Crystal, Symmetry, System, Functional, Remark, Result, experiment
rhombohedral MgZnO2, R-3m, "+2.25% biaxial strain in the (0001) plane, other dimensions held", GGA-PBE, -, calculated smallest direct gap 1.867 eV, "MgZnO2 (alloy, P63mc): band gap 4.5 eV (film)"
orthorhombic Mo3ReS8, Pmm2, "-3% biaxial strain in the (010) plane, other dimensions held", r2SCAN+D3(BJ), -, calculated band gap 0.00 eV, -
monoclinic PtPd4RuSi3, Pm, -, GGA-PBEsol, -, density of states within about 0.2 eV of the Fermi level 0.394 states/eV per atom, -
monoclinic Ge3Si5, Cm, at 6 GPa, GFN1-xTB (tight binding), -, volume 21.4 Å³/atom, -
trigonal TlCrW2O8, P-3m1, -, PBE+U, -, volume 18.5 Å³/atom, -
tetragonal BaTiO3, -, -, PET-MAD-S 1.6 (machine-learned potential), -, lowest optical phonon at the zone centre (negative if imaginary) -151.0 cm⁻¹, -
HfTiSi4, F222, +1% uniaxial strain along [001], GGA-PBE, -, volume 15.4 Å³/atom, -
Zr3Ti3C4, P3m1, -, GGA-PBEsol, -, volume 13.8 Å³/atom, -
ZrTiSi2, Cmmm, -, BLYP, doubtful: it relaxed to a cell whose proportions differ from the given one's by over 8%, formation energy -0.33 eV/atom, -
tetragonal MnPdNi6, P4/mmm, -, MACE-MPA-0 (machine-learned potential), -, elastic constant C44 118.1 GPa; Poisson's ratio (Hill average) 0.292; longitudinal speed of sound in a polycrystal 5.776 km/s; transverse speed of sound in a polycrystal 3.128 km/s; elastic Debye temperature 456.8 K, -
CdHgSTe, P3m1, -, PET-OMat-S+D3(BJ) (machine-learned potential), without LO-TO splitting, highest zone-center phonon frequency 257 cm-1, -
tetragonal Hf2TiVN4, P4mm, -2.4% uniaxial strain along [100], GGA-PBEsol, -, "density of states within about 0.2 eV of the Fermi level 0.492 states/eV per atom; energy relative to the unstrained cell 8.397 meV/atom; uniaxial stress, positive in tension -10.41 GPa", -
MgZn2O3, P3m1, -, HSE06@PBE, -, calculated band gap 2.97 eV, "MgZn2O3 (alloy, P63mc): band gap 3.99 eV (film, optical transmission)"
LaScO3, P3m1, at 4.5 GPa, B3LYP, -, calculated band gap 5.54 eV, LaScO3 (Pnma) at ambient pressure: band gap 6.0 eV (onset of optical conductivity)
rhombohedral GeScSbTe4, R3m, +0.8% biaxial strain in the (0001) plane, LDA, -, volume 28.8 Å³/atom, -
tetragonal Hg5STe4, I4/mmm, -, PET-MAD-S 1.6 (machine-learned potential), -, bulk modulus 50 GPa, -
orthorhombic SnGeSeTe, Pmn2_1, -, rev-vdW-DF2, -, volume 28.0 Å³/atom, -
trigonal Sc2Ge2Te5, P-3m1, -, rVV10, -, bulk modulus 36 GPa, -
tetragonal Zn6S5Se, P-4m2, +1.5% uniaxial strain along [110], PET-OMat-S (machine-learned potential), -, volume 20.8 Å³/atom, -
GeSi3C3Sn, Cm, "+1% biaxial strain in the (100) plane, other dimensions held", PET-OMat-S (machine-learned potential), -, "energy relative to the unstrained cell 3.016 meV/atom; mean in-plane stress, positive in tension 3.337 GPa", -
cubic Pd3Fe, Pm-3m, on the lattice of Co3Fe, GGA-PBEsol, -, elastic Debye temperature 556.2 K, -
hexagonal LuPO4, P6_222, -, TPSS, -, mean electron effective mass 0.47 m_e, -
Fe6CuSn4, R-3m, -, GGA-PBE, -, net magnetic moment 1.13 μB/atom, -
hexagonal FeGe, P6/mmm, +3.6% shear strain between [0001] and [1-100], WC, -, calculated band gap 0.00 eV, "unstrained FeGe (hexagonal kagome (CoSn type), P6/mmm): band gap 0 eV (metallic, no gap)"
TiAlO3, R3c, -, LDA, -, formation energy -3.20 eV/atom, -
orthorhombic Cd4S3Te, Amm2, +1% biaxial strain in the (010) plane, GGA-PBE, doubtful: the gap is so narrow that the bands may be inverted, mean electron effective mass 0.08 m_e, -
monoclinic Ga4Se3Te3, P2/m, -, r2SCAN+D3(BJ), -, density of states within about 0.2 eV of the Fermi level 0.298 states/eV per atom, -
KI, P63/mmc, at 1 GPa, r²SCAN, -, calculated smallest direct gap 4.561 eV, "KI (rocksalt, Fm-3m) at ambient pressure: band gap 6.2 eV"
hexagonal InSbS2, P-6m2, -, GGA-PBEsol, -, volume 25.3 Å³/atom, -
rhombohedral InGaTe3, R32, -, GGA-PBEsol, doubtful, density of states within about 0.2 eV of the Fermi level 0.104 states/eV per atom, -
wolframite-type MnMoO4, P2/c, -, PBE+U, -, lattice constant a 4.850 Å; lattice constant b 5.836 Å; lattice constant c 5.041 Å; β of the conventional cell 91.10 °, -
rutile SnO2, P4_2/mnm, -0.8% biaxial strain in the (001) plane, revTPSS, -, "hole mass (harmonic mean over directions) 1.361 m_e; energy relative to the unstrained cell 1.613 meV/atom; mean in-plane stress, positive in tension -2.378 GPa", -